Computed values

formula, space group, system, expt., method, remark, result
NiMnCaP2(100) surface, I-4m2, slab thickness = 7.5 Å, -, LDA, -, workfunction 4.20 eV
FeCo2Pt5Ni2, P4/mmm, -, -, r2SCAN, -, total magnetic moment per atom 1.09 Bohr magnetons per atom
IrNiZr, Imma, -, -, PET-OMat-S (machine-learned potential), doubtful: the cell and its end members may not have kept one structure, mixing energy relative to ZrNi2 and ZrIr2 in the Fd-3m structure -84.29 meV atom⁻¹
K2MnH6, Fm-3m, "(110) surface, 8.6 Å film", -, r²SCAN+rVV10, -, surface energy 0.30 J/m2
famatinite-type Cu3AsSe4, -, "Cl-on-Se substitution, 1 of 16 replaced", -, HSE06, -, substitution energy -0.28 eV
MnLi2Br2Cl2, Pmm2, -, -, PBEsol+DMFT, -, largest long-lived d-shell local moment in the paramagnetic state 4.869 μB; largest instantaneous d-shell moment m_inst 4.882 μB
Co4Pt5Ni4, I4/m, -, -, PBEsol, -, mean density of states in a window of roughly ±0.4 eV centred on E_F 1.193 states/eV per atom; near-E_F spin polarization -54.63 %; G_Hill 103.2 GPa; VRH-averaged elastic modulus E 271.6 GPa; second-order elastic constant C11 346.7 GPa; second-order elastic constant C12 192.6 GPa
RhY3, Pnma, -, "a = 7.177, b = 9.466, c = 6.345 Å (powder X-ray diffraction, on the paper's own axes)", r2SCAN, -, length of lattice vector a 7.177 Å; b 9.514 Å; cell parameter along the c axis 6.391 Å; ρ 5.626 g/cm3; mean nearest-neighbour (NN) spacing 2.800 Å; shortest interatomic distance d_min 2.754 Å
Mo5V3N8, P-3m1, -, -, vdW-DF-cx, -, mean density of states in a window of roughly ±0.4 eV centred on E_F 0.491 states/eV per atom
IrMo, P4/mmm, -, -, MACE-MPA-0 (machine-learned potential), -, formation enthalpy -0.28 eV per atom
Cu2Sb2Se5, C2/m, "two-dimensional (2D) nanosheet, 1 ML", -, r2SCAN, -, workfunction 5.55 eV
ZnTa4C2P, P-6m2, "Ga-on-Zn substitution, 1 of 4 replaced", -, mBEEF, doubtful: it includes the strain energy of another functional's geometry, substitution energy -0.65 eV
CoMo5Ta6, Immm, -, -, r2SCAN, -, average volume per atom 16.2 A^3/atom
Pt4Co2CuFe2, C2/m, -, -, PBEsol+DMFT, -, largest long-lived d-shell local moment in the paramagnetic state 2.544 μB; largest instantaneous d-shell moment m_inst 2.793 μB
Zn2Al3, P-3m1, "(0001) surface, 11.5 Å film", -, rMS-RPBEl, -, mean density of states in a window of roughly ±0.2 eV centred on E_F 0.435 states/eV per atom
Na4RuH6, R-3c, "Rh substituting for Ru, 1 in 4", -, PBEsol, doubtful, net μ_spin per cell 0.407 μB; largest single-site spin moment (m_max) 0.067 μB
W3TaS4Se4, Pmm2, -, -, LDA, -, mean density of states in a window of roughly ±0.4 eV centred on E_F 0.286 states/eV per atom
GaNaTe2, C2/m, -, -, r2SCAN, -, average volume per atom 27.6 A^3/atom
Zn5CdSe4TeS, P3, -, -, WC, doubtful: it includes the strain energy of another functional's geometry, mixing energy relative to CdZn5Se4Te2 and CdZn5Se4S2 in the P31m structure -2.260 meV atom⁻¹
NiPd2CoFe4, P4/mmm, "neutral vacant Fe site, 32-atom simulation cell, with respect to the elemental phases", -, PBEsol, -, E_f 1.69 eV
2H delafossite silver aluminate, -, "Se-on-O substitution, 1 of 16 replaced", -, SCAN, doubtful: it includes the strain energy of another functional's geometry, substitution energy 5.63 eV
PbN3Br, Pnma, -, -, HSE06, -, calculated largest gap near E_F 3.505 eV; calculated energy of the lowest unoccupied state relative to the highest occupied state 3.505 eV
AlCu3Co(110) surface, I4mm, slab thickness = 3.8 Å, -, r2SCAN, -, total magnetic moment per atom 0.39 Bohr magnetons per atom
Ge2SbTe4, C2/m, -, -, r2SCAN, -, average volume per atom 30.9 A^3/atom